Simulation summary

MgZn3O4 (space group Pm, no. 6), nitrogen substitutional on oxygen (site 4 of 4), doped with 6.25% nitrogen / HSE06 hybrid DFT (remark: doubtful) / computed widest DOS gap near the Fermi level EF 1.526 eV; vs measured: MgZn3O4 (alloy, P63mc): band gap 3.83 eV (film, optical absorption)